HfSTe, ultrathin sheet by PBE (remark: doubtful) → electron work function 4.8 eV
Fe$_{2}$CoCu in Pmmm, orthorhombic, (110) surface plane, film thickness 8.0 Å by RPBE → electron work function 4.8 eV
1T-PtTe$_{2}$, (11$\bar{2}$0) surface plane, film thickness 10.1 Å by PBE → electron work function 4.4 eV [experiment: PtTe2 (1T, P-3m1): work function 4.65 eV (single crystal, (001) face, ultraviolet photoelectron spectroscopy)]
WGe2 in I4/mmm, (001) surface, 16.4 Å film by PBE → electron work function 4.5 eV
anti-K2NiF4-type Sr$_{4}$Sb$_{2}$O, (100) surface plane, film thickness 12.3 Å by PBE → electron work function 2.9 eV
AuSn$_{2}$ in I4/mmm, tetragonal, (001) surface plane, film thickness 6.5 Å by PBEsol → electron work function 4.4 eV
C11b WSi$_{2}$, (001) surface plane, film thickness 11.7 Å by PBEsol → electron work function 4.5 eV [experiment: WSi2 (I4/mmm): work function 4.7 eV (approximate mid-value of reported values)]
dhcp Al in P63/mmc, (0001) surface, 4.7 Å film by SCAN → electron work function 4.2 eV [experiment: Al (phase not stated): work function 4.3 eV (very clean surface, typical value)]
TaNbP$_{2}$ in Pmm2, orthorhombic, (010) surface plane, film thickness 5.0 Å by r²SCAN → electron work function 4.6 eV
TiN, (110) surface plane, film thickness 5.9 Å by PBEsol → electron work function 3.4 eV [experiment: TiN (Fm-3m): work function 3.74 eV]
Li3Al2 in R-3m, (10-11) surface, 11.1 Å film by r²SCAN+D3(BJ) → electron work function 3.3 eV
BaAlSiH in P3m1, trigonal, (11$\bar{2}$0) surface plane, film thickness 6.5 Å by PBEsol → electron work function 3.8 eV
Ni$_{2}$SeTe in R3m, rhombohedral, ultrathin sheet, thickness of 3 layers by optB88-vdW (remark: doubtful) → electron work function 5.0 eV
Sn$_{3}$H, ultrathin sheet, Br substituted for the outermost H atoms by HSE06 → electron work function 6.1 eV
Ca$_{2}$Au$_{2}$Pb in P4/mbm, tetragonal, (100) surface plane, film thickness 4.0 Å by r²SCAN → electron work function 3.3 eV
hcp Cs, (0001) surface plane, film thickness 8.8 Å by PBEsol → electron work function 2.1 eV [experiment: Cs (Im-3m): work function 1.9 eV (photoelectric)]